Simulation summary

La3CuO2S3 (space group Pnma) | DFT (PBEsol) | average volume per atom: 19 Å³/atom; vs measured: volume 19.20 Å³/atom (diffraction)
calciotantite (CaTa4O11) | hybrid DFT (HSE06) | average volume per atom: 13 Å³/atom; vs measured: volume 12.81 Å³/atom (diffraction)
rutile ruthenia | DFT (PBE) | average volume per atom: 11 Å³/atom; vs measured: volume 10.46 Å³/atom (diffraction)
hcp elemental cadmium (space group P6_3/mmc) | B3LYP | average volume per atom: 25 Å³/atom; vs measured: volume 21.59 Å³/atom (diffraction)
orthorhombic potassium tetrathioantimonate | r²SCAN+D3 | average volume per atom: 28 Å³/atom; vs measured: volume 29.12 Å³/atom (diffraction)
iron dibromide (FeBr2) (space group P-3m1) | DFT (r2SCAN) | average volume per atom: 27 Å³/atom; vs measured: volume 25.63 Å³/atom (293 K, diffraction)
Cr2O3 (space group R-3c) | rVV10 | average volume per atom: 10 Å³/atom; vs measured: volume 9.64 Å³/atom (diffraction)
Eu3In2P4 (space group Pnnm) | PBE0 | average volume per atom: 26 Å³/atom; vs measured: volume 25.59 Å³/atom (90 K, diffraction)
rock-salt lithium chloride | revPBE+D3 | average volume per atom: 16 Å³/atom; vs measured: volume 17.00 Å³/atom (diffraction)
L12 TaRh3 | r²SCAN0 | average volume per atom: 14 Å³/atom; vs measured: volume 14.38 Å³/atom (diffraction)
C15 NbCr2 (space group Fd-3m) | HSEsol | average volume per atom: 13 Å³/atom; vs measured: volume 14.13 Å³/atom (diffraction)
TbVO4 (space group I41/amd) | hybrid DFT (HSE06) | average volume per atom: 13 Å³/atom; vs measured: volume 13.44 Å³/atom (diffraction)
L12 PdCu3 (space group Pm-3m) | PET-OMATPES (a learned potential that was trained on r²SCAN), at its own relaxed structure and not DFT's | average volume per atom: 12 Å³/atom; vs measured: volume 12.56 Å³/atom (diffraction)
zircon-type thulium(III) phosphate | DFT (r2SCAN) | average volume per atom: 11 Å³/atom; vs measured: volume 11.62 Å³/atom (diffraction)
monoclinic gallium monotelluride | PET-OMat (a learned potential that was trained on PBE), at its own relaxed structure and not DFT's | average volume per atom: 35 Å³/atom; vs measured: volume 29.94 Å³/atom (diffraction)
bismuth tellurium iodide (BiTeI) (space group P3m1) | revPBE+D3 | average volume per atom: 36 Å³/atom
tricalcium tungstate (Ca3WO6) (space group P2_1/c) | DFT (r2SCAN) | average volume per atom: 13 Å³/atom; vs measured: volume 12.91 Å³/atom (diffraction)
α-zirconium monosilicide (space group Pnma) | DFT (r2SCAN) | average volume per atom: 18 Å³/atom; vs measured: volume 17.41 Å³/atom (diffraction)
KSb (space group P2_1/c) | AM05 | average volume per atom: 39 Å³/atom; vs measured: volume 37.39 Å³/atom (diffraction)
pyrope garnet Mg3Al2Si3O12 | BEEF-vdW | average volume per atom: 10 Å³/atom; vs measured: volume 9.39 Å³/atom (300 K, diffraction)
ScCo2 (space group Fd-3m) | r²SCANh | average volume per atom: 14 Å³/atom; vs measured: volume 13.63 Å³/atom (diffraction)
FeB-type HfSi (space group Pnma) | r²SCAN0 | average volume per atom: 17 Å³/atom; vs measured: volume 16.97 Å³/atom (diffraction)
zinc-blende aluminum monophosphide | DFT (r2SCAN) | average volume per atom: 21 Å³/atom
rock-salt calcium monosulfide (space group Fm-3m) | MACE-MPA-0 (a learned potential that was trained on PBE), at its own relaxed structure and not DFT's | average volume per atom: 23 Å³/atom; vs measured: volume 23.03 Å³/atom (diffraction)
palladium (Pd) | r²SCAN0 | average volume per atom: 15 Å³/atom; vs measured: volume 14.71 Å³/atom (diffraction)
BT4 (BaTi4O9) (space group Pmmn) | B3LYP | average volume per atom: 13 Å³/atom
Cu2SnS3 (space group Cc) | BLYP | average volume per atom: 22 Å³/atom; vs measured: volume 20.11 Å³/atom (diffraction)
K3Cr2P3S12 (space group P2_1/c) | rev-vdW-DF2 (remark: it relaxed far from the starting structure) | average volume per atom: 26 Å³/atom; vs measured: volume 25.68 Å³/atom (diffraction)
Na2In2SiS6 (space group Cc) | optB86b-vdW | average volume per atom: 25 Å³/atom; vs measured: volume 24.43 Å³/atom (293 K, diffraction)
europium orthophosphate (EuPO4) (space group P2_1/c) | vdW-DF-cx | average volume per atom: 12 Å³/atom; vs measured: volume 11.57 Å³/atom (diffraction)
gallium chloride (GaCl3) (space group C2/m) | DFT (PBE) | average volume per atom: 38 Å³/atom; vs measured: volume 29.31 Å³/atom (diffraction)
HoAu2 (space group I4/mmm) | MACE-MPA-0 (a learned potential that was trained on PBE), at its own relaxed structure and not DFT's | average volume per atom: 21 Å³/atom; vs measured: volume 20.15 Å³/atom (diffraction)